Crystal, Symmetry, Case, Theory, Result, expt.
Ti2ZrRuN4, P-6m2, at p = 9 GPa, r²SCAN, lattice constant a 2.945 Å; lattice constant c 10.80 Å; density 7.041 g/cm³; mean distance to the nearest neighbour 2.123 Å; shortest distance from Ru to its first shell of neighbours 2.251 Å; longest distance from Ru to its first shell of neighbours 2.251 Å, -
Ba2MnReO6, Fm-3m, -, PBE+U, lattice constant a 8.259 Å, "a = 8.166 Å (ordered perovskite, neutron powder diffraction)"
C10H4Cl5NO2S, P-1, -2% uniaxial strain along [001], r2SCAN+D3(BJ), lattice constant a 6.703 Å; lattice constant b 10.63 Å; lattice constant c 10.49 Å; density 1.830 g/cm³; mean distance to the nearest neighbour 1.343 Å; shortest distance from S to its first shell of neighbours 1.733 Å, "C10H4Cl5NO2S (P-1): a = 6.65, b = 10.787, c = 10.857 Å (single crystal, 293.5 K, single-crystal X-ray diffraction, on the paper's own axes)"
C10H8I2N2Pt, C2/c, at p = 4 GPa, r2SCAN+D3(BJ), lattice constant a 16.35 Å; lattice constant b 9.453 Å; lattice constant c 6.713 Å; density 4.063 g/cm³; mean distance to the nearest neighbour 1.298 Å; shortest distance from N to its first shell of neighbours 1.338 Å, -
C4H4N6O5, P2_1/c, -, HSE06+D3, lattice constant a 5.672 Å; lattice constant b 15.87 Å; lattice constant c 9.198 Å; density 1.943 g/cm³; mean distance to the nearest neighbour 1.186 Å; β of the conventional cell 116.8 °, "a = 5.716 Å (X-ray diffraction, on the paper's own axes)"
Hf4InGa, Cmmm, +2.4% uniaxial deformation along [010], r²SCAN, lattice constant a 4.769 Å; lattice constant b 10.97 Å; lattice constant c 4.779 Å; density 11.93 g/cm³; mean distance to the nearest neighbour 2.979 Å; shortest distance from In to its first shell of neighbours 2.980 Å, -
IrCo5, P-62m, -, GGA-PBEsol, lattice constant a 4.343 Å; lattice constant c 4.053 Å; density 12.21 g/cm³; mean distance to the nearest neighbour 2.483 Å; shortest distance from Co to its first shell of neighbours 2.476 Å; longest distance from Co to its first shell of neighbours 2.571 Å, -
CuAl2-type FeGe2, -, +1.5% uniaxial deformation along [001], r²SCAN, lattice constant a 5.908 Å; lattice constant c 4.982 Å; density 7.682 g/cm³; mean distance to the nearest neighbour 2.536 Å; shortest distance from Fe to its first shell of neighbours 2.491 Å; longest distance from Fe to its first shell of neighbours 2.559 Å, "unstrained FeGe2 (tetragonal, I4/mcm): a = 5.9, c = 4.94 Å, density = 7.7 g/cm³"
CH6N4O4, P2_1/c, at p = 6 GPa, HSE06+D3, lattice constant a 3.361 Å; lattice constant b 13.11 Å; lattice constant c 10.31 Å; density 2.075 g/cm³; mean distance to the nearest neighbour 1.121 Å; shortest distance from O to its first shell of neighbours 1.245 Å, "CH6N4O4 (P21/c): a = 3.701, b = 13.875 Å (single crystal, 296 K, single-crystal X-ray diffraction, on the paper's own axes)"
Al5BNP3As2, Pm, under biaxial strain of +2% in the (100) plane, HSE, lattice constant a 6.366 Å; lattice constant b 3.736 Å; lattice constant c 9.132 Å; density 3.078 g/cm³; mean distance to the nearest neighbour 2.138 Å; shortest distance from N to its first shell of neighbours 1.566 Å, -
CuMnO2, P-1, +0.5% uniaxial deformation along [100], r²SCAN, lattice constant a 2.892 Å; lattice constant b 3.129 Å; lattice constant c 5.880 Å; density 5.433 g/cm³; mean distance to the nearest neighbour 1.855 Å; shortest distance from Cu to its first shell of neighbours 1.831 Å, "CuMnO2 (triclinic distorted delafossite, C-1 setting, P-1): a = 5.575, b = 2.88, c = 5.893 Å (2 K, neutron powder diffraction, on the paper's own axes); unstrained CuMnO2 (crednerite, C2/m): density = 5.49 g/cm³ (calculated from cell)"
MgZn6S6Se, R3m, at p = 0.5 GPa, HSE, lattice constant a 3.876 Å; lattice constant c 66.60 Å; density 3.954 g/cm³; mean distance to the nearest neighbour 2.357 Å; shortest distance from Mg to its first shell of neighbours 2.401 Å; longest distance from Mg to its first shell of neighbours 2.449 Å, -
weberite-type Gd3NbO7, C222_1, -, GGA-PBEsol, lattice constant a 7.548 Å; lattice constant b 10.55 Å; lattice constant c 7.478 Å; density 7.546 g/cm³; mean distance to the nearest neighbour 2.102 Å, -
IrNi5, Cmmm, -, GGA-PBEsol, lattice constant a 3.545 Å; lattice constant b 10.55 Å; lattice constant c 3.551 Å; density 12.14 g/cm³; mean distance to the nearest neighbour 2.478 Å, -
RbLi2CrO4, I-42m, no spin, GGA-PBEsol, lattice constant a 5.378 Å; lattice constant c 7.202 Å; density 3.433 g/cm³; mean distance to the nearest neighbour 1.928 Å, -
C7H10O5, P2_1, at p = 1.5 GPa, r2SCAN+D3(BJ), lattice constant a 4.997 Å; lattice constant b 7.502 Å; lattice constant c 9.359 Å; density 1.653 g/cm³; mean distance to the nearest neighbour 1.143 Å; shortest distance from O to its first shell of neighbours 0.989 Å, -
HfZrN2, C2/m, -, r²SCAN, lattice constant a 14.02 Å; lattice constant b 3.212 Å; lattice constant c 6.450 Å; density 10.48 g/cm³; mean distance to the nearest neighbour 2.242 Å; β of the conventional cell 103.1 °, -
MgCdZnHgTe4, Pmm2, +1% uniaxial strain along [010], r²SCAN, lattice constant a 4.530 Å; lattice constant b 4.588 Å; lattice constant c 12.82 Å; density 5.692 g/cm³; mean distance to the nearest neighbour 2.767 Å; shortest distance from Te to its first shell of neighbours 2.681 Å, -
TaPt6Pb, Amm2, -1% biaxial strain in the (100) plane, r²SCAN, lattice constant a 8.092 Å; lattice constant b 5.646 Å; lattice constant c 17.18 Å; density 19.78 g/cm³; mean distance to the nearest neighbour 2.738 Å; shortest distance from Pt to its first shell of neighbours 2.709 Å, -
SnPt4S3Se7, P3m1, under biaxial strain of -0.75% in the (0001) plane, HSE06+D3, lattice constant a 3.646 Å; lattice constant c 27.45 Å; density 8.132 g/cm³; mean distance to the nearest neighbour 2.486 Å; shortest distance from Sn to its first shell of neighbours 2.651 Å; longest distance from Sn to its first shell of neighbours 2.660 Å, -
NbSnS2Se2, P-3m1, under biaxial strain of +1% in the (0001) plane, r2SCAN+D3(BJ), lattice constant a 3.617 Å; lattice constant c 12.00 Å; density 5.296 g/cm³; mean distance to the nearest neighbour 2.591 Å; shortest distance from Se to its first shell of neighbours 2.623 Å; longest distance from Se to its first shell of neighbours 2.623 Å, -
Ta2Pt, I4/mmm, -, r²SCAN, lattice constant a 2.825 Å; lattice constant c 12.72 Å; density 18.22 g/cm³; mean distance to the nearest neighbour 2.825 Å, -
Mg2SnSiN4, I-42m, -, HSE, lattice constant a 4.498 Å; lattice constant c 9.479 Å; density 4.353 g/cm³; mean distance to the nearest neighbour 1.877 Å; shortest distance from Sn to its first shell of neighbours 2.077 Å; longest distance from Sn to its first shell of neighbours 2.077 Å, -
Cs2CuAuCl6, I4/mmm, -, GGA-PBEsol, lattice constant a 7.096 Å; lattice constant c 10.69 Å; density 4.558 g/cm³; mean distance to the nearest neighbour 2.550 Å, -
ZrZn2Sb, I-4m2, -, GGA-PBEsol, lattice constant a 3.976 Å; lattice constant c 9.173 Å; density 7.873 g/cm³; mean distance to the nearest neighbour 2.811 Å, -
MoVTe4, P-3m1, -2% biaxial strain in the (0001) plane, r2SCAN+rVV10, lattice constant a 3.506 Å; lattice constant c 28.48 Å; density 7.201 g/cm³; mean distance to the nearest neighbour 2.701 Å; shortest distance from Mo to its first shell of neighbours 2.716 Å; longest distance from Mo to its first shell of neighbours 2.716 Å, -
Cr5Ga2C3, R-3m, at p = 12 GPa, r²SCAN, lattice constant a 2.818 Å; lattice constant c 43.56 Å; density 7.243 g/cm³; mean distance to the nearest neighbour 2.062 Å; shortest distance from C to its first shell of neighbours 1.913 Å; longest distance from C to its first shell of neighbours 2.024 Å, -
MoW5Ir4Ni2, Cm, -1.2% biaxial strain in the (001) plane, r²SCAN, lattice constant a 26.39 Å; lattice constant b 2.721 Å; lattice constant c 4.846 Å; density 18.43 g/cm³; mean distance to the nearest neighbour 2.653 Å; shortest distance from Ni to its first shell of neighbours 2.571 Å, -
La4PdO7, C2/m, -, GGA-PBEsol, lattice constant a 13.29 Å; lattice constant b 4.028 Å; lattice constant c 9.231 Å; density 7.128 g/cm³; mean distance to the nearest neighbour 2.218 Å; β of the conventional cell 133.1 °, "a = 13.469, b = 4.026, c = 9.448 Å (diffraction, on the paper's own axes)"
Nb3SiC, Cmcm, -, r²SCAN, lattice constant a 3.336 Å; lattice constant b 10.41 Å; lattice constant c 8.288 Å; density 7.360 g/cm³; mean distance to the nearest neighbour 2.271 Å, -
Sc5SiSeS3, Cm, under biaxial strain of -3.6% in the (010) plane, r²SCAN, lattice constant a 11.48 Å; lattice constant b 5.373 Å; lattice constant c 8.108 Å; density 4.017 g/cm³; mean distance to the nearest neighbour 2.534 Å; shortest distance from Si to its first shell of neighbours 2.520 Å, -
WNb2S4Se2, P3m1, -, r2SCAN+D3(BJ), lattice constant a 3.321 Å; lattice constant c 19.14 Å; density 5.957 g/cm³; mean distance to the nearest neighbour 2.489 Å, -